Calculated properties

- GeV2O6 [P42/mnm]: r2SCAN+U mean atomic volume 9.6 Å³ per atom
- PbSnSe2 [R-3m]: r²SCAN mean atomic volume 28.4 Å³ per atom
- Ba3Sc2O5Te [P4/mmm]: r²SCAN mean atomic volume 19.1 Å³ per atom
- ErTiP [P4/nmm]: r²SCAN mean atomic volume 18.3 Å³ per atom
- MgSiAsP [I212121]: r2SCAN+rVV10 mean atomic volume 21.9 Å³ per atom
- Hf2VC3 [Immm]: r²SCAN mean atomic volume 11.3 Å³ per atom
- ScS [P63/mmc]: r²SCAN mean atomic volume 18.0 Å³ per atom [experimental value: ScS (Fm-3m): volume 17.23 Å³/atom (diffraction)]
- MnOs3 [P63/mmc]: r²SCAN mean atomic volume 13.6 Å³ per atom